Simulation summary

DFT-LDA gives vacancy-ordered double perovskite cesium zirconium bromide a computed energy gap of 2.57 eV. When Cs2ZrBr6 (Fm-3m) is measured, the optical gap is 3.76 eV (nanostructure, UV-visible absorption onset). HSE06 hybrid DFT gives ordered Ge$_{0.25}$Si$_{0.75}$O$_{2}$ [Pmmm] a computed energy gap of 6.22 eV. mTASK gives Na2SrO2 [P-3m1] a computed energy gap of 6.04 eV. mBEEF gives ordered Mg$_{0.5}$Zn$_{0.5}$O [R$\bar{3}$m] a computed energy gap of 3.38 eV. Measurements on Mg0.5Zn0.5O (alloy, P63mc) find a band gap of 4.5 eV (film). HSE06 hybrid DFT gives Al$_{3}$AsNP [Cm] a computed energy gap of 0.77 eV. r2SCAN meta-GGA gives TaS$_{2}$ (tantalum disulfide) [P$\bar{3}$m1] (on the lattice of TaSe2) a computed energy gap of 0.00 eV. HISS gives CaNi3ZnAl [P2/m] (-0.5% uniaxial strain along [100]) a computed energy gap of 0.00 eV. N12-SX predicts that AuF$_{6}$Fe [R$\bar{3}$] (+0.8% biaxial strain in the (10-10) plane) has a computed energy gap of 2.39 eV. AM05 predicts that Y$_{2}$Si$_{2}$O$_{7}$ (yttrium disilicate) [C2/m] (on the lattice of Sc2Si2O7) has a computed energy gap of 5.37 eV. PBEsol+SOC gives CeZrPd2Sb2 [C2/m, #12] (uniaxially strained by +3% along [11-20]) a computed energy gap of 0.00 eV. HSE12s gives TiSiC2 [P-4m2] (+2% uniaxial strain along [001], other dimensions held) a computed energy gap of 0.96 eV. DSH gives CaO$_{2}$ (calcium peroxide) [Pna2$_{1}$] (-3% biaxial strain in the (001) plane, other dimensions held) a computed energy gap of 8.34 eV. HSE03 gives N3SO2F [Cc] a computed energy gap of 5.83 eV. HSE06 hybrid DFT gives KNaTeBrCl5 [P1] a computed energy gap of 3.69 eV. HSE06 hybrid DFT gives KLiCdSe2 [P3m1] (on the lattice of KLiCdS2) a computed energy gap of 2.43 eV. HSE03 predicts that AuInNiPd [Pmmm] (-3% biaxial strain in the (001) plane) has a computed energy gap of 0.00 eV. HSEsol gives NaHSe (sodium hydrogen selenide) [C2] (on the lattice of NaHS) a computed energy gap of 3.46 eV. HSEsol gives Pb$_{2}$S$_{6}$Sn$_{3}$Zn [C2/m] a computed energy gap of 0.61 eV. DFT-LDA predicts that B2 AlMo has a computed energy gap of 0.00 eV. LC-ωPBE gives Ba$_{2}$CaSe$_{3}$ [P$\bar{3}$m1] (on the lattice of Ba2CaTe3) a computed energy gap of 7.67 eV. GGA-PBEsol gives Cu$_{2}$Pt [P$\bar{3}$m1] a computed energy gap of 0.00 eV. r2SCAN meta-GGA predicts that ordered Sn$_{0.75}$Si$_{0.25}$O$_{2}$ [P$\bar{4}$m2] (at 2.5 GPa) has a computed energy gap of 1.85 eV. GGA-PBEsol predicts that SrSe4 [Cmmm] has a computed energy gap of 0.00 eV. DD-PBE0 gives MgZn2Te3 [Pmn21] a computed energy gap of 2.42 eV.